Simulation summary

NiBe3Mg3O8 (No. 12) by HSE12 => volume per atom 8.1 Å³/atom
Al3MoTi2Sc2 (No. 22) by PET-OMAD-S (machine-learned potential) => volume per atom 17.0 Å³/atom
GaPt2Mg4Si (No. 187) by MACE-MPA-0 (machine-learned potential) => volume per atom 17.4 Å³/atom
ZnCaBa (No. 11) by PET-OMAD-S (machine-learned potential) => volume per atom 36.1 Å³/atom
In3NAsSb (No. 8) by GGA-PBEsol => volume per atom 24.9 Å³/atom
Ag6Ba2As5 (No. 139) by SevenNet-l3i5 (machine-learned potential) => volume per atom 23.4 Å³/atom
Rb2MgFeH6 (P-3m1) by PET-OMat-S (machine-learned potential) => volume per atom 15.6 Å³/atom
CaLi2Br4 (No. 12) by PET-MAD-S 1.6 (machine-learned potential) => volume per atom 28.6 Å³/atom
Sc4CBi2 (I4/mmm) by HSE => volume per atom 21.7 Å³/atom
Lu4NO3 (Pm-3m) by GGA-PBEsol => volume per atom 12.6 Å³/atom
Ga2InBP4 (No. 38) by r²SCAN => volume per atom 19.3 Å³/atom
Sn4Co (No. 142) by GGA-PBEsol => volume per atom 21.7 Å³/atom
BaMnIrAs2 (I-4m2) by SevenNet-0 (machine-learned potential) (remark: not the ground state) => volume per atom 21.9 Å³/atom
Sn2Se3 (P-3m1) by rVV10 => volume per atom 27.4 Å³/atom
V2ZnMg2O8 (No. 12) by PET-OMAD-S+D3(BJ) (machine-learned potential) => volume per atom 10.7 Å³/atom
ScYAsTe (No. 160) by r2SCAN+D3(BJ)-ATM => volume per atom 24.6 Å³/atom
Ta4HfCN3 (No. 8) by PET-OMAD-S (machine-learned potential) => volume per atom 11.7 Å³/atom
Sc8Te7Se5 (No. 1) by HSE => volume per atom 27.7 Å³/atom
In2MgSiO6 (No. 87) by LDA => volume per atom 9.7 Å³/atom
ZnSrO2 (No. 152) by HSE => volume per atom 15.3 Å³/atom [experimental value: ZnSrO2 (Pnma): volume = 13.90 Å³/atom (diffraction)]
FeNb2Ta3 (No. 65) by MACE-MPA-0 (machine-learned potential) => volume per atom 17.0 Å³/atom
Po2Bi2S (R-3m) by HSE06+D3 => volume per atom 32.4 Å³/atom
Mg2CaAsP (No. 65) by r²SCAN => volume per atom 22.3 Å³/atom
In2Lu6S7O5 (No. 1) by MACE-MPA-0 (machine-learned potential) => volume per atom 19.9 Å³/atom
PtN2 (No. 205) by r²SCAN => volume per atom 9.4 Å³/atom
BiSeBr (No. 156) by PET-MAD-S 1.6+D3(BJ) (machine-learned potential) => volume per atom 31.3 Å³/atom
CuCsAs (No. 2) by GGA-PBEsol => volume per atom 30.0 Å³/atom
NbB4 (No. 12) by r²SCAN => volume per atom 9.1 Å³/atom
Sc2TiO5 (Cmcm) by GGA-PBEsol => volume per atom 12.4 Å³/atom
Bi3Sr2Ba2LiO12 (No. 69) by MACE-MPA-0+D3(BJ) (machine-learned potential) => volume per atom 15.1 Å³/atom
GdPd2SiGe (Cmcm) by HISS => volume per atom 17.7 Å³/atom
Ba3SiO (No. 140) by HSE => volume per atom 30.6 Å³/atom